DFT results

ZrHf2C3 (Immm, No. 71), (001)-oriented surface, 9.8 Å thick film | DFT (PBEsol) | work function φ 3.58 eV
TlAs (F-43m), (110) surface, 9.0 Å film | r2SCAN meta-GGA | calculated E_gap 0.39 eV
Ge3Sn3P6N2 (P-6) | PET-MAD-S 1.6 (machine-learned potential) | volume per atom 23.1 A^3/atom
Zn5S2Te3 (R3m, No. 160), (11-20)-oriented surface, 4.1 Å thick film | DFT (PBEsol) | calculated E_gap 2.61 eV
VMn (Pm-3m) | DFT-LDA | volume per atom 11.1 A^3/atom; vs measured: volume 12.19 Å³/atom (diffraction)
HfZr2Se6, S substituting for Se in a sheet, 1 in 24 | DFT (PBEsol) | cell length a 6.451 Å | separation of the outermost nuclei along the surface normal 3.178 Å | ⟨d⟩ from the doped site to its 3 NNs 2.535 Å | per-atom area change ΔA/A0 -0.262 %
Si9Ge3N16 (P1, No. 1), neutral Ge-on-Si antisite (site 9 of 9), calculated in a cell of 28 atoms | PBE0@PBE | calculated widest gap in the density of states around EF 5.943 eV | calculated highest occupied to lowest unoccupied eigenvalue gap 5.943 eV
Bi5SbSeTe8, two-dimensional (2D) nanosheet | DFT (PBEsol) | calculated widest gap in the density of states around EF 0.765 eV | calculated highest occupied to lowest unoccupied eigenvalue gap 0.765 eV